DFT results

We ran r²SCAN+D3(BJ) on F<sub>5</sub>O<sub>2</sub>Pd (P1) (at 1.5 gigapascals) and found that its reflectance (589 nm) is 13.40 %, its n(193 nm) is 0.432 and its k (193 nm) is 1.758.

When Sb<sub>2</sub>Se<sub>2</sub>Te (R-3m) (under uniaxial strain of +2% in the [11-20] direction, other dimensions fixed) is calculated with rVV10, the elastic strain energy is 2.840 meV/atom and the σ (uniaxial, tension positive) is 1.483 GPa.

We ran LDA on Ag3SeH (Pm-3m) and found that its average volume per atom is 15 Å³ per atom.

When C8H7NO2 (P21) is calculated with HSE06+D3, the calculated minimum direct band gap is 3.565 eV.

When C<sub>2</sub>Si<sub>3</sub> (Imma) is calculated with LAK (remark: doubtful: it includes the strain energy of another functional's geometry), the formation energy from the elements is 0.4 eV/atom.

When Te2O3F2 (P-1) (+2.4% uniaxial strain along [100]) is calculated with r²SCAN+D3(BJ), the unit-cell parameter a is 5.190 Å, the unit-cell parameter b is 6.156 Å, the lattice parameter c is 6.820 Å, the density ρ is 5.656 g/cc, the mean nearest-neighbour (NN) spacing is 1.918 Å and the shortest Te–neighbor distance in the first coordination shell is 1.887 Å. When Te2O3F2 (P-1) is measured, a = 5.153, b = 6.257, c = 6.888 Å (single crystal, single-crystal X-ray diffraction, on the paper's own axes).

We ran r2SCAN on FeMnPtTi (Pmmm) ([001] axis strained uniaxially by +2.4%) (remark: doubtful) and found that its near-Fermi-level density of states (DOS, window half-width ≈ 0.2 eV) is 0.532 states/eV per atom, its mean carrier speed at the Fermi energy is 3.033 10⁵ m/s, its spin polarisation near the Fermi level is -68.63 %, its largest single-site spin moment (m<sub>max</sub>) is 3.666 Bohr magnetons, its elastic strain energy is 2.438 meV/atom and its σ (uniaxial, tension positive) is 2.630 GPa.

We ran SevenNet-0 (machine-learned potential) on Ag<sub>5</sub>Mg (C2/m) and found that its softest optical mode frequency at q = 0 (negative if unstable) is 71.90 cm^-1.

We ran PBEsol on O<sub>7</sub>PbTi<sub>3</sub> (P2<sub>1</sub>/m) ([010] axis strained uniaxially by -1.5%) and found that its elastic strain energy is 1.905 meV/atom and its σ (uniaxial, tension positive) is -3.276 GPa.

When Hf<sub>2</sub>S<sub>2</sub>Se<sub>4</sub>Sn (P3m1) (at 3 gigapascals) is calculated with OFR2, the orientationally averaged effective hole mass (harmonic average) is 0.283 m_0.

When CrCu<sub>3</sub> (Pmmn) (ε<sub>biax</sub> = +2% in the (001) plane) is calculated with MS0, the near-Fermi-level density of states (DOS, window half-width ≈ 0.2 eV) is 0.439 states/eV per atom and the largest single-site spin moment (m<sub>max</sub>) is 3.548 Bohr magnetons.

When Nb6Mo5Al (Immm) is calculated with PBEsol, the average volume per atom is 16 Å³ per atom.

We ran LDA on CdS<sub>2</sub>Zn (P3m1) and found that its calculated bandgap is 1.1 eV.

We ran r2SCAN on Pb<sub>2</sub>S<sub>3</sub>Sn<sub>4</sub>Te<sub>3</sub> (P2/m) and found that its average volume per atom is 30 Å³ per atom.

When Heusler AlCo<sub>2</sub>Nb is calculated with PBEsol+SOC (remark: doubtful: the smearing may have much effect on the result), the net magnetization is 0.5 Bohr magnetons per atom. As measured, AlCo2Nb (Fm-3m) has a saturation moment per atom of 0.338 μB (at 4.2 or 5 K).

When CaIn<sub>2</sub>Pd<sub>4</sub>Sn (R-3m) is calculated with PBEsol (remark: without LO-TO splitting), the ω<sub>max</sub>(Γ) is 223 cm^-1.